Calculated properties

Compound, Space group, System, Theory, Result, measured
ScInN2, P4/mmm, -, SevenNet-l3i5 (machine-learned potential), c44 92.90 GPa, -
FeCoNi, #107, -, EAM (force field), c44 109.5 GPa; Poisson's ratio (Voigt–Reuss–Hill average) 0.338; isotropic aggregate VP 5.186 km s⁻¹; polycrystalline shear wave velocity 2.566 km s⁻¹; θD^el 383.3 K, FeCoNi (Fm-3m): Poisson's ratio = 0.35 (polycrystal)
AgHF2, #166, -, SevenNet-l3i5 (machine-learned potential), c44 4.31 GPa, -
stishovite (SiO2), #136, -, PET-OMat-S (machine-learned potential), c44 228.8 GPa; Poisson's ratio (Voigt–Reuss–Hill average) 0.204; isotropic aggregate VP 11.30 km s⁻¹; polycrystalline shear wave velocity 6.891 km s⁻¹; θD^el 1131 K, "C44 = 252 GPa (stishovite (rutile structure), 298 K), Poisson's ratio = 0.217 (stishovite, 298 K, isotropic aggregate average from single-crystal elastic constants), longitudinal speed of sound = 11.92 km/s (stishovite, 300 K), transverse speed of sound = 7.12 km/s (stishovite, polycrystal, 298 K, ultrasonic interferometry), Debye temperature = 1217 K (stishovite, from elastic constants, from room-temperature mean sound velocity)"
TiSSe, P-3m1, on the lattice of HfSSe, PBE+D3(BJ), c44 8.76 GPa, -
In5BN6, P31m, -, GFN1-xTB (tight binding), c44 34.07 GPa, -
LaAuCoGe2, I-4m2, -, PET-OMat-S (machine-learned potential), c44 56.63 GPa, -
ZrMoSi2, R-3m, -, PET-MAD-S 1.6 (machine-learned potential), c44 116.8 GPa; Poisson's ratio (Voigt–Reuss–Hill average) 0.324; isotropic aggregate VP 5.981 km s⁻¹; polycrystalline shear wave velocity 3.053 km s⁻¹; θD^el 393.4 K, -
LuGaAl2O6, #146, -, MACE-MPA-0 (machine-learned potential), c44 89.31 GPa; Poisson's ratio (Voigt–Reuss–Hill average) 0.282; isotropic aggregate VP 6.833 km s⁻¹; polycrystalline shear wave velocity 3.764 km s⁻¹; θD^el 579.8 K, -
Rh, -, -, LDA, c44 227.7 GPa; Poisson's ratio (Voigt–Reuss–Hill average) 0.261; isotropic aggregate VP 6.657 km s⁻¹; polycrystalline shear wave velocity 3.787 km s⁻¹; θD^el 528.9 K, "C44 = 184 GPa (fcc, 300 K), Poisson's ratio = 0.26 (polycrystal, 295 K), longitudinal speed of sound = 6190 m/s (fcc, 293 K), transverse speed of sound = 3.64 km/s, Debye temperature = 480 K (compiled low-temperature limit)"
LuScAl2O6, R3, -, MACE-MPA-0+D3(BJ) (machine-learned potential), c44 102.7 GPa; Poisson's ratio (Voigt–Reuss–Hill average) 0.245; isotropic aggregate VP 6.828 km s⁻¹; polycrystalline shear wave velocity 3.966 km s⁻¹; θD^el 609.8 K, -
Be3MgS2Te2, #160, -, MACE-MPA-0 (machine-learned potential), c44 27.22 GPa, -
ordered Ta0.5Nb0.5P, #166, -, MACE-MPA-0 (machine-learned potential), c44 152.0 GPa; Poisson's ratio (Voigt–Reuss–Hill average) 0.289; isotropic aggregate VP 5.543 km s⁻¹; polycrystalline shear wave velocity 3.019 km s⁻¹; θD^el 406.3 K, -
ordered CdSe0.5Te0.5, #160, -, bond-order (force field), c44 18.48 GPa, -
CSi5, #119, -, GFN1-xTB (tight binding), c44 72.35 GPa, -
B2NP, P3m1, -, MACE-MPA-0 (machine-learned potential), c44 87.18 GPa; Poisson's ratio (Voigt–Reuss–Hill average) 0.290; empirical-model Hv 13.83 GPa; isotropic aggregate VP 10.07 km s⁻¹; polycrystalline shear wave velocity 5.481 km s⁻¹; θD^el 873.0 K, -
Cu2GaAlO4, P-3m1, -, SevenNet-l3i5 (machine-learned potential), c44 32.46 GPa; Poisson's ratio (Voigt–Reuss–Hill average) 0.327; isotropic aggregate VP 6.707 km s⁻¹; polycrystalline shear wave velocity 3.399 km s⁻¹; θD^el 513.6 K, -
CsCl-type RuHf, -, -, rev-vdW-DF2, c44 81.69 GPa; Poisson's ratio (Voigt–Reuss–Hill average) 0.286; isotropic aggregate VP 4.969 km s⁻¹; polycrystalline shear wave velocity 2.720 km s⁻¹; θD^el 352.1 K, -
Ga5P3As2, R3m, -, GFN1-xTB (tight binding), c44 32.01 GPa, -
ZrMoCN, R3m, -, PET-OMAD-S (machine-learned potential), c44 180.3 GPa; Poisson's ratio (Voigt–Reuss–Hill average) 0.264; isotropic aggregate VP 7.509 km s⁻¹; polycrystalline shear wave velocity 4.250 km s⁻¹; θD^el 632.2 K, -
Sc3Y2N5, #166, -, PET-OMat-S (machine-learned potential), c44 128.4 GPa; Poisson's ratio (Voigt–Reuss–Hill average) 0.200; isotropic aggregate VP 8.353 km s⁻¹; polycrystalline shear wave velocity 5.114 km s⁻¹; θD^el 718.7 K, -
Zr4Al2CN, #164, -, PET-OMat-S (machine-learned potential), c44 86.94 GPa, -
Cd5ZnS3Se3, #156, -, PET-OMat-S (machine-learned potential), c44 15.08 GPa; Poisson's ratio (Voigt–Reuss–Hill average) 0.350; isotropic aggregate VP 3.816 km s⁻¹; polycrystalline shear wave velocity 1.834 km s⁻¹; θD^el 204.7 K, -
ordered Cd0.25Zn0.75Se, #156, -, PET-MAD-S 1.6 (machine-learned potential), c44 20.14 GPa, -
face-centered cubic Sn, -, -, GGA-PBE, c44 15.34 GPa, -
LiInSe2, #156, -, PET-MAD-S 1.6 (machine-learned potential), c44 9.35 GPa; Poisson's ratio (Voigt–Reuss–Hill average) 0.310; isotropic aggregate VP 3.309 km s⁻¹; polycrystalline shear wave velocity 1.734 km s⁻¹; θD^el 194.3 K, "LiInSe2 (Pna21): Debye temperature = 265 K (calorimetric, adiabatic microcalorimetry from 2 K)"
MgSnN2, #160, -, GGA-PBEsol, c44 43.93 GPa, -
Sc2AlN3, P-3m1, -, SevenNet-0 (machine-learned potential), c44 104.4 GPa, -
Ti2CoCu, P4/mmm, -, EAM (force field), c44 87.71 GPa; Poisson's ratio (Voigt–Reuss–Hill average) 0.377; isotropic aggregate VP 5.112 km s⁻¹; polycrystalline shear wave velocity 2.269 km s⁻¹; θD^el 313.0 K, -
MgZnGe2O6, R3, -, rigid-ion Morse (force field), c44 59.97 GPa, -
Zn5S2Se2Te, R3m, -, Stillinger-Weber (force field), c44 29.13 GPa, -
Nb3MoN4, #187, -, PET-OMat-S (machine-learned potential), c44 181.9 GPa, -